HSE06 gives awaruite (FeNi3) ([110] axis strained uniaxially by -2%) a calculated band gap of 0.0 eV.
HSE06+D3 gives carbon ditelluride (Pa-3, No. 205) a lowest optical phonon at the zone centre (negative if imaginary) of 12.43 cm⁻¹.
PET-MAD-S 1.6 (machine-learned potential) gives Li2CuBiS4 (I-42m) an elastic constant C44 of 22.98 GPa, a highest zone-centre vibration of the computed cell of 381.5 cm⁻¹, a Poisson's ratio (Hill average) of 0.319, a longitudinal speed of sound in a polycrystal of 4.086 km/s, a transverse speed of sound in a polycrystal of 2.107 km/s and an elastic Debye temperature of 252.7 K.
PBEsol predicts that In2Ca3Ge (Cmmm, No. 65) has a bulk modulus of 41 GPa.
HSE06 gives Ga3InBSb5 (R3m, No. 160) a density of states within about 0.2 eV of the Fermi level of 0.029 states/eV per atom.
HSE06 predicts that B7AlN8 (P3m1, No. 156) has a calculated smallest direct gap of 6.095 eV.
PET-MAD-S 1.6+D3(BJ) (machine-learned potential) gives AlCaPO (P6_3mc, No. 186) a shear modulus (Hill average) of 50.34 GPa, a Young's modulus (Hill average) of 126.2 GPa, an elastic constant C11 of 160.6 GPa, an elastic constant C12 of 55.53 GPa, an elastic constant C13 of 52.65 GPa and an elastic constant C33 of 128.1 GPa.
PBEsol gives MgCd2Se2Te (Imm2) a lattice constant a of 4.375 Å, a lattice constant b of 13.11 Å, a lattice constant c of 6.174 Å, a density of 5.015 g/cm³, a mean distance to the nearest neighbour of 2.625 Å and a mean distance from Se to its 4 nearest neighbours of 2.627 Å.
r2SCAN gives tungsten diboride (Pmmn, No. 59) a bulk modulus of 322 GPa. Experiment gives WB2 (P63/mmc) a bulk modulus of 349 GPa (powder, ultrasonic).
rev-vdW-DF2 predicts that LiCaP (P6_3/mmc, No. 194) has a lowest optical phonon at the zone centre (negative if imaginary) of 101.5 cm⁻¹.
r2SCAN gives AlMgBa4 (P4/mmm, No. 123) a density of states within about 0.2 eV of the Fermi level of 0.780 states/eV per atom.
r2SCAN gives LiCuSe (F-43m) (on the lattice of LiCuS) a calculated smallest direct gap of 1.468 eV.
HISS predicts that nickel digermanide (I4/mcm, No. 140) has a calculated band gap of 0.0 eV.
HSE06 predicts that Zr4Hf (Immm, No. 71) ((010) plane strained biaxially by -1%) has a lowest optical phonon at the zone centre (negative if imaginary) of 56.38 cm⁻¹.
PBEsol0 predicts that Ba2STe (R3m) (remark: doubtful: it includes the strain energy of another functional's geometry) has an energy relative to the R-3m structure of 56.48 meV/atom.
r2SCAN predicts that InRu2LuY2 (I4/mmm, No. 139) has a density of 8.647 g/cm³, a mean distance to the nearest neighbour of 2.949 Å, a lattice constant a of 4.863 Å, a lattice constant c of 21.76 Å, a mean distance from Y to its 13 nearest neighbours of 3.168 Å and a mean distance from Lu to its 13 nearest neighbours of 3.195 Å.
PET-OMat-S (machine-learned potential) predicts that Li2RbCsTe2 (P4mm, No. 99) has an energy of formation of -1.1 eV/atom.
HSE06 gives NiTe5 (Cmmm, No. 65) (at 1.5 gigapascals) a density of states within about 0.2 eV of the Fermi level of 0.264 states/eV per atom.
mBEEF predicts that AlGa2Mn3 (Cmmm, No. 65) has a density of states within about 0.2 eV of the Fermi level of 0.467 states/eV per atom, a spin polarisation near the Fermi level of -36.09 % and a largest spin moment on one atom of 2.932 μB.
r2SCAN gives Zn2Pd2MgBa (P-3m1, No. 164) ((11-20) plane strained biaxially by -0.5%) a lattice constant a of 4.421 Å, a lattice constant c of 7.545 Å, a density of 6.536 g/cm³, a mean distance to the nearest neighbour of 2.768 Å, a shortest distance from Pd to its first shell of neighbours of 2.554 Å and a longest distance from Pd to its first shell of neighbours of 2.880 Å.
MS-B86bl gives CoMnLaP2 (I-4m2, No. 119) (at the lattice parameters of SrMnCoP2) a density of states within about 0.2 eV of the Fermi level of 0.734 states/eV per atom.
r2SCAN predicts that SnPd2Ba (R-3m, No. 166) (at the lattice parameters of BaRh2Sn) has a lowest optical phonon at the zone centre (negative if imaginary) of 57.38 cm⁻¹.
PBEsol+U gives MnKCsF2Cl4 (I-4m2, No. 119) a volume of 24 Å³/atom.
HSE06 predicts that CoCuIn2 (Imm2) (remark: doubtful: the cell isn't fully relaxed) has a volume of 18 Å³/atom.